Task: estimate the LDA result for ordered GeS₀.₅Se₁.₅ [P3m1] (remark: without LO-TO splitting).
Answer: maximum zone-center phonon frequency (no LO-TO splitting) 354 1/cm

Task: estimate the PBE result for ordered Ga₀.₅In₀.₅As₀.₅Sb₀.₅ [P3m1].
Answer: bulk modulus B_0 46 GPa

Q: What does PBE give for LaNi₃Pb₂ [P6/mmm] (at the lattice parameters of LaRu₃Pb₂)?
A: The calculated energy band gap is 0.00 eV.

Q: What does HSE06 give for O3-NaCoO₂ [R3̄m] (uniaxial strain ∥ [11̄00]: +2.4%, transverse dimensions constant)?
A: The calculated direct band gap is 4.181 eV.

Q: What does PBE give for MnCoSn₄ [I422] (+1.5% (110) biaxial strain) (remark: doubtful)?
A: The volume is 19.8 Å^3/atom.

As measured, HgGa2S4 (I-4) has a bulk modulus of 48.4 GPa (powder, high-pressure XRD in methanol-ethanol).
Task: estimate the PET-OMAD-S+D3(BJ) (machine-learned potential) result for HgGa₂S₄ [P4̄2m].
Answer: bulk modulus B_0 51 GPa

Q: What does MACE-MPA-0+D3(BJ) (machine-learned potential) give for KYTi₂O₆ [I4̄2m]?
A: The ΔH_f is -3.19 eV per atom.

Q: What does PBEsol give for ordered HgS₀.₄Se₀.₄Te₀.₂ [R3m]?
A: The mass density is 7.839 g/cm³, the mean nearest-neighbour distance is 2.619 Å, the unit-cell parameter a is 4.322 Å, the c-axis lattice parameter is 53.13 Å and the mean distance d_avg of the 4 nearest atoms from the Hg site is 2.653 Å.

Task: estimate the WC result for Ti₅RuAlC₃ [R3m].
Answer: density of states N(E) averaged over approximately E_F ± 0.2 eV 0.428 states/eV per atom

Q: What does PBE+D3(BJ) give for phenacite-type Ge₃N₄ (+0.75% (0001) biaxial strain)?
A: The calculated direct band gap is 2.001 eV.

Task: estimate the LDA result for LiPbH₃ [Pm3̄m] (at the lattice parameters of LiBaH₃).
Answer: bulk modulus B_0 29 GPa

In experiments on FeF2 (amorphous), the saturation moment per atom is 1.3 μB (film, approximate; saturated at high field, below 21 K, magnetization).
Task: estimate the HSE06 result for rutile FeF₂ [P4₂/mnm] (+1% (001) biaxial strain).
Answer: net magnetic moment μ 0.00 Bohr magnetons per atom

Task: estimate the PET-OMat-S (machine-learned potential) result for fcc YH₃ (-2.4% (001) biaxial strain).
Answer: E_strained − E_unstrained 1.019 meV atom⁻¹ and ⟨σ_∥⟩ (tension positive) -1.022 GPa

Task: estimate the r²SCAN0 result for MgSnTa₂O₈ [Amm2].
Answer: calculated direct band gap 4.868 eV

Q: What does PBEsol give for NaLaZr2O6 [Pmm2]?
A: The volume is 13.9 Å^3/atom.

Q: What does HSE06@PBE give for ordered Al₀.₅Ga₀.₅P₀.₅As₀.₅ [Pmc2₁] (pressure: 1 GPa)?
A: The calculated direct band gap is 2.032 eV.

In the lab, GeTe (Fm-3m) shows a volume of 27.27 Å³/atom (diffraction).
Task: estimate the PBE result for GeTe [P6₃/mmc].
Answer: volume 27.8 Å^3/atom

Task: estimate the r2SCAN result for In3AsSb2 [Imm2] (at 4 GPa).
Answer: calculated energy band gap 0.27 eV

In experiments on LaTaO4 (Cmc21), the volume is 13.72 Å³/atom (diffraction).
Q: What does PBEsol give for orthorhombic LaTaO₄?
A: The volume is 13.5 Å^3/atom.

Q: What does SevenNet-0 (machine-learned potential) give for ordered NiGe₀.₂₅Si₀.₇₅ [Pm] (remark: without LO-TO splitting)?
A: The maximum zone-center phonon frequency (no LO-TO splitting) is 348 1/cm.

Q: What does PBEsol give for LuMg₂ [Fd3̄m] (remark: without LO-TO splitting)?
A: The maximum zone-center phonon frequency (no LO-TO splitting) is 365 1/cm.

Q: What does BLYP+D3(BJ) give for Mg2CdZnTe4 [P3m1]?
A: The electron effective mass m* is 0.13 m_0.

Task: estimate the PBE result for an isolated sheet of ZrVS₄.
Answer: density of states N(E) averaged over approximately E_F ± 0.2 eV 0.503 states/eV per atom, spin polarization P close to the Fermi level 81.77 % and maximum spin magnetic moment on a single atom 0.959 Bohr magnetons

Q: What does LDA give for V₂S₅ [Cmmm] (pressure: 0.5 GPa)?
A: The maximum spin magnetic moment on a single atom is 0.073 Bohr magnetons.